Calculated properties

r2SCAN gives Cr₄YPrSi₄ (space group P4/mmm, #123) a volume of 18 Å³/atom. As measured, MoS2 (R3m) has a volume of 17.68 Å³/atom (diffraction). r²SCAN+D4 predicts that MoS₂ (space group I4̄2d, #122) has a volume of 24 Å³/atom. r2SCAN predicts that HfZn₂O₄ (space group Pmn2₁, #31) has a volume of 12 Å³/atom. r2SCAN gives GaCa (space group Cmcm, #63) (spin polarization neglected) a volume of 26 Å³/atom. r²SCAN+U gives Mg3MnV2O6 (space group P2/m) a volume of 10 Å³/atom. r²SCAN+rVV10 gives ZnB₄Sb₃ (space group P1, #1) a volume of 19 Å³/atom. r2SCAN gives Ru₂Fe₂Li₂O₉ (space group P3c1, #158) a volume of 10 Å³/atom. r²SCAN+rVV10 gives Sr₂As₃O₉I (space group P3̄, #147) a volume of 16 Å³/atom. HSE06 gives SrLaGaTcO6 (space group P-43m) a volume of 12 Å³/atom. r2SCAN gives Ag₂SeO₂ (space group R3̄m, #166) a volume of 19 Å³/atom. r²SCANh predicts that CaSrGe₂O₆ (space group Pmn2₁, #31) has a volume of 11 Å³/atom. r2SCAN predicts that Mn4Cu (space group I4/mmm) has a volume of 14 Å³/atom. r2SCAN predicts that Cu2Ga (space group R-3m) (no spin) has a volume of 13 Å³/atom. HSE06+D3 predicts that InFeCuO₄ (space group P2/m, #10) has a volume of 11 Å³/atom. r2SCAN predicts that Al₄NiCu₃Se₈ (space group P4̄, #81) has a volume of 22 Å³/atom. r2SCAN predicts that HgCa₆O₈ (space group Fm3̄m, #225) has a volume of 15 Å³/atom. r²SCAN+rVV10 predicts that In₃ScS₆ (space group I4₁/amd, #141) has a volume of 23 Å³/atom. r²SCAN+U predicts that Ba3Co3Fe2O12 (space group Ia-3d) has a volume of 14 Å³/atom. r²SCAN+U predicts that MnInO₅B (space group P3, #143) has a volume of 10 Å³/atom. r²SCAN+rVV10 gives SnGd₂O₅ (space group Pbam, #55) a volume of 12 Å³/atom. In the lab, GaPO4 (P3121) shows a volume of 12.60 Å³/atom (173 K, diffraction). r2SCAN predicts that GaPO₄ (space group Cmmm, #65) has a volume of 9 Å³/atom. r²SCAN+rVV10 gives TiZn₂Te₄ (space group Pm, #6) a volume of 28 Å³/atom. r²SCAN+rVV10 gives Y₂GeS (space group R3̄m, #166) a volume of 23 Å³/atom. r2SCAN predicts that SrRu₂SiBi₂ (space group P1̄, #2) has a volume of 25 Å³/atom.